hexagonal NbMnAs (P-62m) by LDA (remark: not the ground state; doubtful: it relaxed to a cell whose proportions differ from the given one's by over 8%) => ΔE_f -0.49 eV atom⁻¹
tetragonal Hg3WN4 (I-42m), +1% strain applied along the [001] axis by PBEsol => cell volume per atom 15.8 Å^3/atom
tetragonal CoPdAs (P4/nmm) by r2SCAN => reflectance R at λ = 589 nm 49.87 %, extinction coefficient k at 589 nm 2.808, RI at 193 nm 1.960, extinction coefficient k at 193 nm 1.782
NiTi (P31m), +1% uniaxial strain along [0001] by PBEsol => cell volume per atom 13.1 Å^3/atom; vs experiment: unstrained NiTi (P21/m): volume 13.64 Å³/atom (diffraction)
LiRhSe2 (P-3m1), at 4 GPa by PBEsol => unit cell dimension a 3.727 angstrom, crystal density 6.753 g cm⁻³, mean nearest-neighbour (NN) spacing 2.516 angstrom
tetragonal Ba2PbZr2O7 (I4/mmm), under 10 GPa pressure by r2SCAN => hole effective mass (harmonic mean over directions) 1.070 mₑ
tetragonal Cu3NbO4 (I-42m) by r2SCAN => unit cell dimension a 4.651 angstrom, lattice constant c 9.137 angstrom, crystal density 5.840 g cm⁻³, mean nearest-neighbour (NN) spacing 1.945 angstrom
rhombohedral BeMg4S5 (R3m) by PBEsol => hole effective mass (harmonic mean over directions) 0.678 mₑ
rhombohedral Co2BiSbO6 (R-3), without spin polarization by optB88-vdW => mean density of states in a window of roughly ±0.2 eV centred on E_F 0.611 states/eV per atom
monoclinic Ga2AlAs3 (Cm) by MACE-MPA-0 (machine-learned potential) => arithmetic mean of the Voigt and Reuss shear moduli 32.59 GPa, aggregate Young's modulus Y (VRH) 84.95 GPa, total energy minus that of the Cmc21 configuration in which 33% of pairs are unlike -0.330 meV per atom, VRH Poisson's ratio 0.303, empirical Vickers hardness estimate 4.921 GPa, longitudinal acoustic velocity (polycrystalline average) 5.022 km/s
monoclinic RbVOI4 (C2/m) by rev-vdW-DF2 (remark: doubtful) => ΔE_f -1.31 eV atom⁻¹
tetragonal BaAuZn2Ge (I4mm) by r2SCAN => mean density of states in a window of roughly ±0.2 eV centred on E_F 0.333 states/eV per atom, arithmetic mean of the Voigt and Reuss shear moduli 30.83 GPa, aggregate Young's modulus Y (VRH) 79.92 GPa, stiffness matrix element C11 115.9 GPa, stiffness matrix element C12 27.58 GPa, stiffness matrix element C13 53.03 GPa
chi-WCo3, -1.2% isotropic strain within the (0001) plane by MS-PBEl => mean density of states in a window of roughly ±0.2 eV centred on E_F 0.622 states/eV per atom, spin polarization near E_F 16.30 %, highest spin magnetic moment among all atomic sites 0.523 μB
Sc4RuCu2Zn (R-3m), on the lattice of Sc4RuPd2Zn by PBEsol => mean density of states in a window of roughly ±0.2 eV centred on E_F 0.705 states/eV per atom
monoclinic In3Sn4 (C2/m) by r2SCAN => ΔE_f 0.12 eV atom⁻¹
monoclinic Pt2IrNiSi4 (Pm) by MACE-MPA-0 (machine-learned potential) => ΔE_f -0.66 eV atom⁻¹
Si3Ge5 (R3m), +3% biaxial strain in the (0001) plane, other dimensions held by B3PW91 => calculated E_g (direct) 1.004 eV
monoclinic TaW2Ti4Mo2 (C2/m) by r2SCAN => ΔE_f -0.05 eV atom⁻¹
tetragonal Ca2HfTiO6 (I4/m), under 6 GPa pressure by evGW0@PBEsol => calculated E_g (direct) 5.429 eV
trigonal VZrS2Se2 (P-3m1) by HSE06 => highest spin magnetic moment among all atomic sites 1.374 μB
orthorhombic GaAlS3 (Cmc21), -2.25% isotropic strain within the (010) plane by PBE0 => calculated energy gap 4.43 eV
M'-LuTaO4, -2% isotropic strain within the (100) plane by HSEsol => calculated energy gap 5.49 eV
tetragonal GeS2 (P42/nmc) by LDA => bulk elastic modulus 41 GPa; vs experiment: GeS2 (amorphous): bulk modulus 13.5 GPa
tetragonal LaAgIn5 (P4/mmm) by MS-B86bl (remark: doubtful: it includes the strain energy of another functional's geometry) => ΔE_f -0.34 eV atom⁻¹
C15 TaCr2 by rMS-RPBEl => cell volume per atom 13.5 Å^3/atom; vs experiment: TaCr2 (P63/mmc): volume 14.11 Å³/atom (diffraction)
tetragonal Ta3Mn2Ag (P4/mmm) by r2SCAN => stiffness matrix element C33 263.3 GPa, stiffness matrix element C44 93.55 GPa, VRH Poisson's ratio 0.321, longitudinal acoustic velocity (polycrystalline average) 4.790 km/s, transverse acoustic velocity v_T in polycrystalline form 2.458 km/s, θ_D from elastic constants 329.9 K
monoclinic NiGeF4 (C2/c), under 3 GPa pressure by PBEsol => highest spin magnetic moment among all atomic sites 1.651 μB
orthorhombic AuAg4In (Cmmm) by PBEsol => ΔE_f -0.09 eV atom⁻¹
orthorhombic Co2Ni2Cu3 (Imm2), under 16 GPa pressure by r2SCAN => net magnetization 0.67 μ_B/atom
double perovskite Ba2YNbO6, +2.4% isotropic strain within the (001) plane by AM05 => min. optical phonon freq. at Γ (imag. as negative) -81.60 cm-1
tetragonal Co5AlCu (I4mm) by EV93 => net magnetization 1.01 μ_B/atom
L12-ordered Fe3Pt, +1.5% strain applied along the [110] axis by optB88-vdW => net magnetization 2.11 μ_B/atom; vs experiment: unstrained Fe3Pt (Cu3Au (L1_2) type, ordered, Pm-3m): saturation moment per atom 2.2 μB (extrapolated to 0 K, magnetization)